Computed values

AuPS₂ (space group Pm) | rVV10 | energy of formation -0.19 eV/atom
MoMnFeAl (space group P4mm), biaxially strained by +2.4% in the (100) plane | PBEsol | volume 12.6 Å³/atom
Al₂PSb (space group P3m1), biaxially strained by +1% in the (0001) plane | r2SCAN | energy relative to the unstrained cell 2.345 meV/atom | mean in-plane stress, positive in tension 1.498 GPa
InAl₃P₂Sb₂ (space group R3m), biaxially strained by +1% in the (0001) plane | PET-OMat-S (machine-learned potential) | lowest optical phonon at the zone centre (negative if imaginary) 41.21 cm⁻¹
SrSiSO₆ (space group P312) | BEEF-vdW | volume 11.4 Å³/atom
PbMgSSe (space group C2/m) | r2SCAN | density 6.065 g/cm³ | mean distance to the nearest neighbour 2.759 Å | lattice constant a 13.73 Å | lattice constant b 4.008 Å | lattice constant c 6.905 Å | β of the conventional cell 99.28 °
Al₂GaAs₃ (space group R3) | PET-OMAD-S (machine-learned potential) | elastic constant C44 29.35 GPa | Poisson's ratio (Hill average) 0.281 | Vickers hardness (empirical estimate) 5.332 GPa | longitudinal speed of sound in a polycrystal 5.243 km/s | transverse speed of sound in a polycrystal 2.893 km/s | elastic Debye temperature 338.2 K
CO₂ (space group Pa3̄) | HSE06+D3 (remark: doubtful: two programs disagree under rVV10) | volume 15.1 Å³/atom; vs measured: volume 14.82 Å³/atom (150 K, diffraction)
Li₄OBrI (space group I4mm) | SevenNet-l3i5 (machine-learned potential) (remark: doubtful: it relaxed to a cell whose proportions differ from the given one's by over 8%) | elastic constant C44 6.61 GPa | Poisson's ratio (Hill average) 0.193 | longitudinal speed of sound in a polycrystal 2.709 km/s | transverse speed of sound in a polycrystal 1.670 km/s | elastic Debye temperature 206.1 K
Al₅C₃N (space group P6₃mc), (0001) in-plane biaxial strain of +2%, no out-of-plane cell relaxation | PBEsol | static permittivity 16.6
ZrHfN₂ (space group Pmmn) | optB88-vdW (remark: doubtful: it includes the strain energy of another functional's geometry) | energy of formation -2.17 eV/atom
MgZn₅GeO₈ (space group Immm) | rigid-ion Morse (force field) | transverse speed of sound in a polycrystal 3.851 km/s | elastic Debye temperature 595.8 K
TaMnIrRh (space group Pmmm) | PET-OMat-S (machine-learned potential) | highest zone-centre vibration of the computed cell 250.7 cm⁻¹ | energy of mixing from TaMnIr2 and TaMnRh2 in the P4/mmm structure -6.172 meV/atom
TiTaNb₂ (space group F4̄3m) | rVV10 | volume 18.2 Å³/atom
W₂N (space group Pnnm) | SevenNet-0 (machine-learned potential) | energy of formation -0.25 eV/atom; vs measured: W2N (Fm-3m): formation enthalpy -71.13 kJ/mol, or -0.24573 eV/atom (298 K)
Si4S7O (space group P1) | PBEsol (remark: without LO-TO splitting) | top optical phonon 963 cm-1
Pb₂CrO₄ (space group I4/mmm), fixed Ba₂CrO₄ cell | r2SCAN | net moment 0.29 μB/atom
YP₅ (space group P2₁/m), under uniaxial strain of -0.8% in the [010] direction | PBEsol (remark: doubtful: the gap is so narrow that the bands may be crossed or inverted) | calculated smallest direct gap 0.706 eV
NbPt₂ (space group Immm), [100]–[001] shear strain: +1.5% | r2SCAN | mean distance to the nearest neighbour 2.795 Å | shortest distance from Nb to its first shell of neighbours 2.795 Å | longest distance from Nb to its first shell of neighbours 2.859 Å
La₂Cr₄Si₃GeC₂ (space group I4mm) | LDA+SOC | density of states within about 0.4 eV of the Fermi level 0.914 states/eV per atom | largest spin moment on one atom 0.152 μB | largest orbital moment on one atom, in size 0.001 μB
Ti₂S₃Se (space group C2/m), fixed Zr₂S₃Se cell | r2SCAN+D3(BJ) | mean distance to the nearest neighbour 2.442 Å | mean distance from the Ti site to its 6 nearest neighbours 2.520 Å
TiPtS₂Se₂ (space group P3̄m1), under 6 GPa pressure | r2SCAN+rVV10 | density of states within about 0.2 eV of the Fermi level 0.202 states/eV per atom
MgCdSSe (space group Pmm2), biaxially strained by +0.8% in the (010) plane | r2SCAN | energy relative to the unstrained cell 0.792 meV/atom | mean in-plane stress, positive in tension 0.693 GPa
YIrInGa₄ (space group P4/mmm) | HSE03+SOC | calculated band gap 0.00 eV